{"formula": "Ti3V3Al2C4", "sg": "P-3m1", "xc": "SevenNet-l3i5 (machine-learned potential)", "stiffness matrix element C44 [GPa]": 61.04}
{"formula": "BaCaZr2O6", "sg": "P4/mmm", "case": "on the lattice of BaSrZr2O6", "xc": "PET-OMat-S+D3(BJ) (machine-learned potential)", "stiffness matrix element C44 [GPa]": 56.16}
{"formula": "FePd2PtNi4", "sg": "P4mm", "xc": "MACE-MPA-0 (machine-learned potential)", "stiffness matrix element C44 [GPa]": 111.4, "polycrystalline Poisson's ratio ν (Hill average)": 0.320, "polycrystalline longitudinal sound velocity [km/s]": 5.230, "S-wave velocity of the polycrystalline material [km/s]": 2.689, "Debye temperature from elastic constants [K]": 382.2}
{"formula": "Sn4C3Ge", "sg": "P-4m2", "xc": "PET-OMAD-S (machine-learned potential)", "stiffness matrix element C44 [GPa]": 63.27, "polycrystalline Poisson's ratio ν (Hill average)": 0.290, "empirical Vickers hardness estimate [GPa]": 7.314, "polycrystalline longitudinal sound velocity [km/s]": 5.012, "S-wave velocity of the polycrystalline material [km/s]": 2.724, "Debye temperature from elastic constants [K]": 341.8}
{"formula": "LuHg", "sg": "Pm-3m", "case": "at the lattice parameters of LuAu", "xc": "PBE", "stiffness matrix element C44 [GPa]": 57.68, "polycrystalline Poisson's ratio ν (Hill average)": 0.347, "polycrystalline longitudinal sound velocity [km/s]": 3.396, "S-wave velocity of the polycrystalline material [km/s]": 1.643, "Debye temperature from elastic constants [K]": 196.4}
{"formula": "Cd6S3Se2Te", "sg": "P31m", "xc": "PET-OMAD-S (machine-learned potential)", "stiffness matrix element C44 [GPa]": 12.55}
{"formula": "InAlN2", "sg": "P3m1", "xc": "PET-MAD-S 1.6 (machine-learned potential)", "stiffness matrix element C44 [GPa]": 69.30}
{"formula": "In3Al3N4P2", "sg": "P3m1", "xc": "PET-OMAD-S (machine-learned potential)", "stiffness matrix element C44 [GPa]": 38.28, "polycrystalline Poisson's ratio ν (Hill average)": 0.335, "empirical Vickers hardness estimate [GPa]": 6.454, "polycrystalline longitudinal sound velocity [km/s]": 6.063, "S-wave velocity of the polycrystalline material [km/s]": 3.020, "Debye temperature from elastic constants [K]": 400.0}
{"formula": "CaMoTe2Cl", "sg": "I-4m2", "xc": "PET-OMat-S (machine-learned potential)", "remark": "doubtful: it relaxed to a cell whose proportions differ from the given one's by over 8%", "stiffness matrix element C44 [GPa]": 4.65, "polycrystalline Poisson's ratio ν (Hill average)": 0.373, "polycrystalline longitudinal sound velocity [km/s]": 2.892, "S-wave velocity of the polycrystalline material [km/s]": 1.301, "Debye temperature from elastic constants [K]": 138.3}
{"formula": "Co3PdPt2", "sg": "P3m1", "xc": "MACE-MPA-0 (machine-learned potential)", "stiffness matrix element C44 [GPa]": 66.35, "polycrystalline Poisson's ratio ν (Hill average)": 0.324, "polycrystalline longitudinal sound velocity [km/s]": 4.877, "S-wave velocity of the polycrystalline material [km/s]": 2.487, "Debye temperature from elastic constants [K]": 346.9}
{"formula": "SiGe9", "sg": "R3m", "xc": "MACE-MPA-0 (machine-learned potential)", "stiffness matrix element C44 [GPa]": 38.16, "polycrystalline Poisson's ratio ν (Hill average)": 0.258, "empirical Vickers hardness estimate [GPa]": 6.523, "polycrystalline longitudinal sound velocity [km/s]": 5.190, "S-wave velocity of the polycrystalline material [km/s]": 2.965, "Debye temperature from elastic constants [K]": 344.7}
{"formula": "Cd3ZnSe2Te2", "sg": "P3m1", "xc": "SevenNet-l3i5+D3(BJ) (machine-learned potential)", "stiffness matrix element C44 [GPa]": 10.77, "polycrystalline Poisson's ratio ν (Hill average)": 0.378, "polycrystalline longitudinal sound velocity [km/s]": 3.319, "S-wave velocity of the polycrystalline material [km/s]": 1.472, "Debye temperature from elastic constants [K]": 159.0}
{"formula": "SrCaCu2O4", "sg": "P4/mmm", "xc": "MACE-MPA-0 (machine-learned potential)", "stiffness matrix element C44 [GPa]": 39.60, "polycrystalline Poisson's ratio ν (Hill average)": 0.263, "polycrystalline longitudinal sound velocity [km/s]": 6.191, "S-wave velocity of the polycrystalline material [km/s]": 3.510, "Debye temperature from elastic constants [K]": 496.2}
{"formula": "Mn3CoNi8", "sg": "P4/mmm", "xc": "MEAM (force field)", "stiffness matrix element C44 [GPa]": 92.22}
{"formula": "ordered Ta0.5Nb0.5Ru", "sg": "P4/mmm", "xc": "PET-OMat-S (machine-learned potential)", "stiffness matrix element C44 [GPa]": 68.91}
{"formula": "NbP", "sg": "I41md", "measured": "C44 109 GPa (tetragonal non-centrosymmetric, single crystal, 77 K, ultrasound pulse-echo)", "xc": "LDA", "stiffness matrix element C44 [GPa]": 107.6, "polycrystalline Poisson's ratio ν (Hill average)": 0.270, "polycrystalline longitudinal sound velocity [km/s]": 7.356, "S-wave velocity of the polycrystalline material [km/s]": 4.132, "Debye temperature from elastic constants [K]": 550.7}